Calculated properties

the Hubbard-I limit (on PBEsol, with multiplets scaled to measurement) gives Ba₂PbCeO₆ (space group No. 87) a f ion's valence in the Hubbard-I limit of 4 and an energy to bring an electron from the filled bands into the f shell, in the Hubbard-I limit of 1.9 eV.
r²SCAN+rVV10 predicts that Li₅CdSnSb (space group No. 160) has a magnetic moment of 0.00 μB per atom.
r2SCAN meta-GGA predicts that LiYTiO₄ (space group No. 57) has a formation energy of -3.33 eV per atom.
r2SCAN meta-GGA predicts that Fe₂OCl₄ (space group No. 2) has a formation energy of -1.20 eV per atom.
DFT (PBEsol) gives Y₂Co₁₂Ni₅ (space group No. 160) a volume of 12.1 Å³ per atom.
r²SCAN+rVV10 predicts that beta-potassium ditelluride has a volume of 40.6 Å³ per atom. In experiments on it, the volume is 42.70 Å³/atom (diffraction).
r2SCAN meta-GGA predicts that SrCa2WO6 (space group R3) has a volume of 13.6 Å³ per atom.
r2SCAN meta-GGA predicts that Ta₅C₂PS₂ (space group No. 156) has a density of 10.98 g/cm³, an energy above competing phases of 22 meV/atom, a cohesive energy of 7.36 eV/atom and a states at Fermi level of 0.22 per eV per atom.
DFT (PBE) predicts that KPt₄Ga₈ (space group No. 87) has a volume of 21.1 Å³ per atom.
r²SCAN+rVV10 gives Mg₃PoSe₂ (space group No. 44) a volume of 29.1 Å³ per atom.
r2SCAN meta-GGA gives MoRh₅IrB₃ (space group No. 36) a magnetic moment of 0.00 μB per atom.
r2SCAN meta-GGA gives TaNi₆Al (space group No. 123) a volume of 11.5 Å³ per atom.
r2SCAN meta-GGA predicts that CsYCd3Te5 (space group R3m) has a volume of 37.3 Å³ per atom.
HSE06 hybrid DFT predicts that Li₂SiS₃ (space group No. 36) has a computed band gap of 4.13 eV.
r2SCAN meta-GGA gives ThPd₂In (space group No. 194) a formation energy of -0.82 eV per atom.
r²SCAN+rVV10 gives Tl2SnS3 (space group C2/m) a volume of 27.1 Å³ per atom. In the lab, Tl2SnS3 (C2/m) shows a volume of 27.15 Å³/atom (diffraction).
r²SCAN+rVV10 gives Rb₄RaU₃O₁₂ (space group No. 38) (spin-restricted) a density of 6.60 g/cm³ and a cohesive energy of 5.86 eV/atom.
r²SCAN+U predicts that Ca2Fe2O5 (space group P4/mmm) has a computed least direct gap of 2.07 eV.
r2SCAN meta-GGA gives LiCuBe (space group P4/nmm) a volume of 12.2 Å³ per atom.
DFT (PBE) gives CaHfTa2N5 (space group Cmcm) (no spin) a shear modulus of 127 GPa and a Young's modulus of 316 GPa.
r²SCAN+rVV10 predicts that AgCuI₂ (space group No. 115) has a magnetic moment of 0.00 μB per atom.
r2SCAN meta-GGA predicts that CsFeF₃ (space group No. 15) has a formation energy of -2.63 eV per atom.
DFT (PBE) gives natroxalate (NaCO₂) a density of 2.23 g/cm³, an energy above competing phases of 8 meV/atom and a cohesive energy of 5.34 eV/atom.
r2SCAN meta-GGA predicts that LuYPt2In (space group P42/mnm) has a volume of 21.4 Å³ per atom.